{"compound": "hexagonal Ti₃MoN₄", "space_group": "P6̄m2", "method": "PBEsol", "phonon-limited resistivity at 300 K [μΩ cm]": 41.4}
{"compound": "cubic SrAg₅", "space_group": "F4̄3m", "system": "at 1.5 GPa", "method": "PBEsol", "volume [Å³ per atom]": 19.7, "lab value": "SrAg5 (P6/mmm) at ambient pressure: volume = 21.29 Å³/atom (diffraction)"}
{"compound": "monoclinic ZnGe", "space_group": "C2/m", "method": "MS0", "theoretical band gap [eV]": 0.00}
{"compound": "monoclinic K₂AcScSe₄", "space_group": "P2/m", "system": "on the lattice of K2AcYSe4", "method": "r²SCAN", "lowest optical phonon at the zone centre (negative if imaginary) [cm⁻¹]": 55.46, "mean electronic relative permittivity": 5.056, "long-wavelength refractive index (mean over directions)": 2.248}
{"compound": "ScInSb2Te6", "space_group": "Imm2", "method": "PBEsol", "volume [Å³ per atom]": 30.3}
{"compound": "YCoAl2", "space_group": "Cmcm", "system": "+1.5% uniaxial strain along [100], other dimensions held", "method": "r²SCAN", "lowest optical phonon at the zone centre (negative if imaginary) [cm⁻¹]": 110.7}
{"compound": "Ba4SbTe2Br", "space_group": "I4/mmm", "method": "PBEsol", "remark": "doubtful", "electron effective mass [electron masses]": 0.34}
{"compound": "tetragonal BaAgGe₃", "space_group": "I4mm", "method": "HSE06", "bulk modulus [GPa]": 59}
{"compound": "t-HfO₂", "system": "-1% uniaxial strain along [110]", "method": "r²SCAN", "energy relative to the unstrained cell [meV/atom]": 1.607, "uniaxial stress, positive in tension [GPa]": -4.637}
{"compound": "cubic V₆PtMg", "space_group": "Pm3̄", "method": "MACE-MPA-0 (machine-learned potential)", "longitudinal speed of sound in a polycrystal [km/s]": 5.117, "transverse speed of sound in a polycrystal [km/s]": 2.446, "elastic Debye temperature [K]": 336.8}
{"compound": "tetragonal VPd₆In", "space_group": "P4/mmm", "method": "PBEsol", "density of states within about 0.2 eV of the Fermi level [states/eV per atom]": 0.548, "spin polarisation near the Fermi level [%]": 24.51, "shear modulus (Hill average) [GPa]": 81.32, "Young's modulus (Hill average) [GPa]": 214.0, "elastic constant C11 [GPa]": 271.7, "elastic constant C12 [GPa]": 159.7}
{"compound": "trigonal In₂Al₂PAs₃", "space_group": "P3m1", "method": "HSE06", "theoretical smallest direct gap [eV]": 1.554}
{"compound": "monoclinic Fe₃Co₂Ni", "space_group": "P2/m", "method": "HSE06", "remark": "doubtful: the cell isn't fully relaxed", "theoretical band gap [eV]": 0.00}
{"compound": "tetragonal V₃Ag₂", "space_group": "I4/mmm", "method": "LDA", "remark": "doubtful: it includes the strain energy of another functional's geometry", "formation energy [eV per atom]": 0.15}
{"compound": "trigonal Y₃AsTe₂", "space_group": "P3̄m1", "system": "+0.75% biaxial strain in the (0001) plane", "method": "PBEsol", "density of states within about 0.2 eV of the Fermi level [states/eV per atom]": 0.452, "energy relative to the unstrained cell [meV/atom]": 0.916, "mean in-plane stress, positive in tension [GPa]": 0.687}
{"compound": "cinnabar-type HgSe", "method": "HSE06+D3(BJ)", "theoretical band gap [eV]": 1.24, "lab value": "HgSe (F-43m): band gap = 0.0 eV (zero-gap material)"}
{"compound": "VTe2", "space_group": "P-6m2", "system": "-1% biaxial strain in the (0001) plane", "method": "LDA", "magnetic moment [μB per atom]": 0.29}
{"compound": "AuAlI4", "space_group": "I-4", "method": "N12", "volume [Å³ per atom]": 43.0}
{"compound": "tetragonal ZnPbP₂", "space_group": "I4̄2d", "system": "+1% biaxial strain in the (001) plane", "method": "PET-OMat-S+D3(BJ) (machine-learned potential)", "volume [Å³ per atom]": 23.8}
{"compound": "trigonal BaZnO₂", "space_group": "P3₁21", "system": "-2.4% uniaxial strain along [0001]", "method": "DD-r²SCANH", "theoretical band gap [eV]": 5.12}
{"compound": "GdLuCo2Si2", "space_group": "Imma", "method": "PBEsol", "density of states within about 0.4 eV of the Fermi level [states/eV per atom]": 0.786, "spin polarisation near the Fermi level [%]": 8.84, "shear modulus (Hill average) [GPa]": 59.34, "Young's modulus (Hill average) [GPa]": 149.7, "highest zone-centre vibration of the computed cell [cm⁻¹]": 373.3, "largest spin moment on one atom [μB]": 7.074}
{"compound": "tetragonal KTiF₂BrCl", "space_group": "I4/mmm", "method": "r²SCAN", "density [g/cm³]": 3.017, "mean distance to the nearest neighbour [Å]": 2.362, "lattice constant a [Å]": 5.556, "lattice constant c [Å]": 17.14, "mean distance from Cl to its nearest neighbour [Å]": 2.443, "mean distance from Br to its nearest neighbour [Å]": 2.585}
{"compound": "orthorhombic Ta₃Pd", "space_group": "Cmmm", "method": "MS-B86bl", "density of states within about 0.2 eV of the Fermi level [states/eV per atom]": 0.943, "mean Fermi velocity [10⁵ m/s]": 4.197}
{"compound": "cubic MgScPtCu", "space_group": "F4̄3m", "method": "r²SCAN", "remark": "without LO-TO splitting", "highest zone-center phonon [cm⁻¹]": 286}
{"compound": "rhombohedral Na₂CaGeCl₆", "space_group": "R3", "method": "vdW-DF-C09", "remark": "doubtful", "hole mass (harmonic mean over directions) [m_e]": 4.149}
{"compound": "ZrS2Br2", "space_group": "C2/m", "system": "+2% biaxial strain in the (001) plane", "method": "rVV10", "lowest optical phonon at the zone centre (negative if imaginary) [cm⁻¹]": 56.59}
{"compound": "monoclinic Pb₆S₅", "space_group": "C2/m", "method": "PBEsol", "density of states within about 0.4 eV of the Fermi level [states/eV per atom]": 0.207}
{"compound": "YSc2InN4", "space_group": "Cmmm", "system": "+1% biaxial strain in the (001) plane", "method": "revTPSS", "energy relative to the unstrained cell [meV/atom]": 2.750, "mean in-plane stress, positive in tension [GPa]": 3.828}
{"compound": "tetragonal NbVF₆", "space_group": "I4/mmm", "system": "+3% biaxial strain in the (001) plane", "method": "HSE06", "largest spin moment on one atom [μB]": 2.446, "energy relative to the unstrained cell [meV/atom]": 19.43, "mean in-plane stress, positive in tension [GPa]": 5.711}
{"compound": "Cd5S3Te2", "space_group": "I-4m2", "method": "r²SCAN", "formation energy [eV per atom]": -0.69}
{"compound": "tetragonal Y₂LiSi₂", "space_group": "P4/mbm", "method": "r²SCAN+rVV10", "density of states within about 0.2 eV of the Fermi level [states/eV per atom]": 0.531}
{"compound": "RuB", "space_group": "P-6m2", "system": "+2% biaxial strain in the (10-10) plane, other dimensions held", "method": "r²SCAN", "lowest optical phonon at the zone centre (negative if imaginary) [cm⁻¹]": 477.6}